We ran DFT (PBEsol) on PtCu2 [#139] and found that its density of states within about 0.2 eV of the Fermi energy is 0.374 states/eV per atom and its average Fermi velocity is 7.935 10⁵ m/s. We ran r2SCAN meta-GGA on the (100) surface of Ru2GaP [P21] (14.1 Å film) and found that its E_surf is 2.13 J m-2. We ran GFN1-xTB (tight binding) on a V_Mo⁰ center in NbMoS2Se2 [#187] (24-atom simulation cell) and found that its density of states within about 0.4 eV of the Fermi energy is 0.828 states/eV per atom. We ran DFT (PBE) on the (11-20) surface of MoP [P-6m2] (11.2 Å film) and found that its density of states within about 0.2 eV of the Fermi energy is 0.723 states/eV per atom. When In3GaP4 [#38] is calculated with MACE-MPA-0+D3(BJ) (machine-learned potential), the VRH shear modulus G is 31.81 GPa, the VRH Young's modulus is 83.49 GPa, the VRH Poisson's ratio is 0.312, the hardness (Vickers, empirical estimate) is 4.804 GPa, the longitudinal sound speed in the polycrystalline material is 5.060 km s⁻¹ and the isotropic aggregate VS is 2.644 km s⁻¹. When the VNbO4(100) surface [#44] (7.9 Å thin film) is calculated with r2SCAN meta-GGA (remark: doubtful: it includes the strain energy of another functional's geometry), the E_surf is 0.58 J m-2. When the (010) surface of Zn2SSe [Pmc21] (20.5 Å film) is calculated with DFT-LDA, the electron affinity is 4.18 eV. When a P_Ge center (site 2 of 3) in SnSi5C3Ge3 [#8] (16.7% P doping) is calculated with PBE+D3, the density of states within about 0.4 eV of the Fermi energy is 0.164 states/eV per atom. When the NbVP2(010) surface [#44] (6.6 Å thin film) is calculated with DFT (PBE), the WF is 4.27 eV. We ran HSE06@PBE on the Ca2PbO4(010) surface [#55] (14.6 Å thin film) and found that its electron affinity is 3.24 eV. We ran DFT (PBE) on a Zn_Al center in FeAl [#221] (site fraction 1/16) and found that its density of states within about 0.4 eV of the Fermi energy is 1.080 states/eV per atom, its spin polarization near EF is -58.82 %, its total spin moment per cell is 11.63 μB and its highest spin moment of any atom is 1.199 μB. In the lab, HfTiO4 (orthorhombic alpha-PbO2 type, disordered, Pbcn) shows a formation enthalpy of -2034 kJ/mol (powder, 298 K, oxide-melt solution calorimetry with tabulated oxide enthalpies). We ran MACE-MPA-0 (machine-learned potential) on HfTiO4 [#113] and found that its heat of formation is -3.42 eV/atom. We ran DFT (PBEsol) on a neutral H interstitial in W2B [I4/mcm] (24-atom cell, B-rich) and found that its formation enthalpy is 0.64 eV. Measurements on bulk BiNi (B8_1, P63/mmc) find a band gap of 0 eV (a metal, no gap). We ran DFT (PBE) on the NiAs-type BiNi(10-10) surface (10.7 Å thin film) and found that its calculated Eg is 0.00 eV. When MnCo2 [#164] is calculated with WC, the mean atomic volume is 10.1 Å³/atom. When a Cr_i⁰ center in CrF3 [#167] (32-atom simulation cell) is calculated with DFT (PBEsol), the calculated energy gap between occupied and unoccupied states is 0.000 eV. We ran rev-vdW-DF2 on a sheet of ZnGeCl6 [C2] (1 layer) and found that its calculated Eg is 2.41 eV. We ran HSE06@PBE on InAlO3 [#161] and found that its calculated Eg is 4.03 eV. We ran HSE06@PBE on an isolated sheet of Mo3SSe3Te2 (remark: doubtful) and found that its ionization potential is 5.28 eV. We ran DFT (PBE) on the AuCuSn2(010) surface [#44] (16.0 Å thin film) and found that its E_surf is 0.91 J m-2. When CdMgZn3O5 [#8] is calculated with DFT (PBE), the electron band mass is 0.16 m_e. We ran PW91 on PdCoPt3Ni3 [#115] and found that its density of states within about 0.4 eV of the Fermi energy is 1.242 states/eV per atom, its spin polarization near EF is -48.22 % and its highest spin moment of any atom is 1.925 μB. When the Al4P3As(11-20) surface [#160] (9.8 Å thin film) is calculated with BLYP, the electron affinity is 4.26 eV. We ran DFT (PBEsol) on the Zr2AlC MAX phase(11-20) surface (4.9 Å thin film) and found that its E_surf is 2.23 J m-2. We ran DFT (PBE) on the (001) surface of SiGe [Pmma] (22.4 Å film, hydrogen-capped) and found that its surface formation energy with respect to the bulk and H2 molecules is 0.685 J m-2. We ran DFT-LDA on a Ga_Al center (next to 8 Al and 4 Cu) in Cu2Al5 [#2] (site fraction 1/25) and found that its unit-cell parameter a is 2.717 Å, its unit cell dimension b is 6.061 Å, its lattice constant c is 6.510 Å, its average distance from the dopant site to its 12 nearest neighbors is 2.713 Å and its relative variation of the volume per atom is 0.067 %. When Ga5P2As3 [#44] is calculated with DFT (PBEsol), the mean atomic volume is 21.6 Å³/atom. We ran vdW-DF-cx on CsNaF2 [R-3m] and found that its calculated minimum direct energy gap is 5.598 eV. When bulk GeO2 (rutile, P42/mnm) is measured, the band gap is 4.68 eV. We ran HSE03 on the tetragonal GeO2(100) surface (8.9 Å thin film) and found that its calculated minimum direct energy gap is 3.777 eV. When a Sc_i⁰ center in Pb2ScTaO6 [#38] (30-atom simulation cell) is calculated with DFT (PBE), the maximum change in position of a host atom is 2.586 Å. When a Zn_Mo center in HfMo2 [#227] (site fraction 1/16) is calculated with DFT (PBEsol), the density of states within about 0.4 eV of the Fermi energy is 0.697 states/eV per atom. We ran DFT (PBE) on the CoCuSi2(010) surface [#31] (10.4 Å thin film) and found that its density of states within about 0.2 eV of the Fermi energy is 0.425 states/eV per atom.